| compound | space group | system | theory | remark | result | measured |
|---|---|---|---|---|---|---|
| Mg2SeS | R3m | - | r²SCAN+rVV10 | - | bulk modulus 55 GPa | - |
| orthorhombic AgGaTeSe | I2₁2₁2₁ | - | DD-r²SCANH with spin-orbit coupling | - | theoretical band gap 1.29 eV | - |
| hexagonal Pt-In compound Pt₃In₂ | P6₃/mmc | - | r²SCAN+rVV10 | - | shear modulus 67 GPa; Young's modulus 176 GPa | - |
| rhombohedral As₂Se₃ | R3̄m | - | HSE06+D3 | - | volume 21.6 Å³/atom | As2Se3 (P21/c): volume = 25.93 Å³/atom (diffraction) |
| Cu12OsO4(PO4)3 | P1 | - | r²SCAN | - | energy of formation -1.07 eV/atom | - |
| Zr16CrAs15 | Im-3m | - | r²SCAN | - | shear modulus 67 GPa; Young's modulus 169 GPa | - |
| cubic Y₃₂N₃₁ (yttrium nitride) | Pm3̄m | no spin | r²SCAN | - | energy of formation -1.93 eV/atom | - |
| monoclinic In₂Ti₂O₇ (indium titanium oxide) | C2/m | - | HSE | - | theoretical least direct gap 4.86 eV | - |
| cubic Ti₆Ga₂O (titanium gallium oxide) | Fm3̄m | - | the study of doping limits (r²SCAN, against HSE06's band edges) | - | n-type doping limit below the conduction-band bottom -0.44 eV; p-type doping limit above the valence-band top -0.21 eV | - |
| monoclinic RbAgHfTe₃ (rubidium silver hafnium telluride) | P2₁/m | - | a fit to the RPA's screening (on r²SCAN's bands) | - | inverse range of the screening 1.19 Å⁻¹ | - |
| WC-type RuB | - | (112̄1) slab | r²SCAN | - | work function 4.48 eV | - |
| tetragonal CuZn₂AlSe₄ (copper zinc aluminum selenide) | I4̄ | - | r²SCAN | - | volume 22.2 Å³/atom | - |
| L11 NiCu | - | - | r²SCAN | the magnetic order is undecided | largest atomic moment 0.45 μB; magnetisation 0.00 T; size of the spin polarisation at Fermi level 0.00 %; lead of parallel spins over the best other order -3 meV per magnetic atom | - |
| AuSiP | R3m | (11-20) surface | r²SCAN+rVV10 | - | surface energy 1.05 J/m2 | - |
| hexagonal TiReB (titanium rhenium boride) | P6̄2m | (101̄0) slab, slab: large | r²SCAN | - | adsorption energy of H by r2SCAN -1.25 eV; adsorption energy of N by r2SCAN -2.24 eV; adsorption energy of H less that of N by r2SCAN 0.985 eV | - |
| trigonal Mn-Co-Al compound MnCo₆Al₅ | P3̄m1 | - | r²SCAN | - | density 6.60 g/cm³; energy above competing phases 9 meV/atom; cohesive energy 4.60 eV/atom; states at Fermi level 0.43 per eV per atom | - |